{"compound": "Fe2AsI(11-20) slab", "space_group": "P-6m2", "system": "7.5 Å film", "method": "DFT (PBE)", "calculated VBM–CBM gap [eV]": 0.00}
{"compound": "ordered Mg0.5Zn0.5Te(11-20) slab", "space_group": "R3m", "system": "6.6 Å film", "method": "PBE0@PBE", "calculated VBM–CBM gap [eV]": 3.27}
{"compound": "BaSrZrPbO6", "space_group": "P42/mmc", "method": "SCAN", "calculated VBM–CBM gap [eV]": 2.07}
{"compound": "ZrTi3S2O6", "space_group": "C2/m", "method": "DFT (PBE)", "calculated VBM–CBM gap [eV]": 0.20}
{"compound": "beta-Ge3N4(0001) slab", "space_group": "P63/m", "system": "6.2 Å film", "method": "PBE+D3", "calculated VBM–CBM gap [eV]": 1.00}
{"compound": "In3NP2", "space_group": "P3m1", "method": "hybrid DFT (HSE06)", "calculated VBM–CBM gap [eV]": 0.00}
{"compound": "In2GaP2As", "space_group": "Imm2", "method": "HSE06@PBE", "calculated VBM–CBM gap [eV]": 1.27}
{"compound": "beta-TaNO(001) slab", "space_group": "P21/c", "system": "7.7 Å film", "method": "PBE0@PBE", "calculated VBM–CBM gap [eV]": 3.84, "measured": "bulk TaNO (P21/c): band gap 2.4 eV (powder, metal-loaded photocatalyst)"}
{"compound": "Te", "space_group": "P3121", "system": "(0001) surface, 6.0 Å film", "method": "HSEsol", "calculated VBM–CBM gap [eV]": 0.53, "measured": "bulk Te (trigonal, P3121): band gap 0.32 eV (quoted from earlier literature)"}
{"compound": "SnS2", "space_group": "Fd-3m", "system": "(001) surface, 7.9 Å film", "method": "DFT (r2SCAN)", "calculated VBM–CBM gap [eV]": 1.36, "measured": "bulk SnS2 (phase not stated): band gap 2.18 eV (bulk)"}
{"compound": "Ta2O5(010) slab", "space_group": "Cmmm", "system": "19.3 Å film", "method": "HSE06@PBE", "calculated VBM–CBM gap [eV]": 2.82, "measured": "bulk Ta2O5 (phase not stated): band gap 3.9 eV"}
{"compound": "BaCa2As2(100) slab", "space_group": "Cmc21", "system": "4.6 Å film", "method": "HSE06@PBE", "calculated VBM–CBM gap [eV]": 1.27}
{"compound": "GeSi2(010) slab", "space_group": "Imma", "system": "5.8 Å film, hydrogen-capped", "method": "HSE06@PBE", "calculated VBM–CBM gap [eV]": 2.01}
{"compound": "Sb2Se3", "space_group": "Pnma", "system": "2D slab, 2 layers", "method": "DFT (PBE)", "calculated VBM–CBM gap [eV]": 0.79, "measured": "bulk Sb2Se3 (orthorhombic, Pnma): band gap 1.2 eV (0 K, approximate)"}
{"compound": "ordered SnSe0.75S1.25", "space_group": "Cm", "system": "2D slab, 2 layers", "method": "PBE+D3(BJ)", "calculated VBM–CBM gap [eV]": 0.94, "measured": "bulk SnSe0.75S1.25 (alloy, P-3m1): optical gap 1.71 eV (300 K, piezoreflectance)"}
{"compound": "Al3NPAs(11-20) slab", "space_group": "P3m1", "system": "5.5 Å film", "method": "DFT (PBE)", "calculated VBM–CBM gap [eV]": 0.65}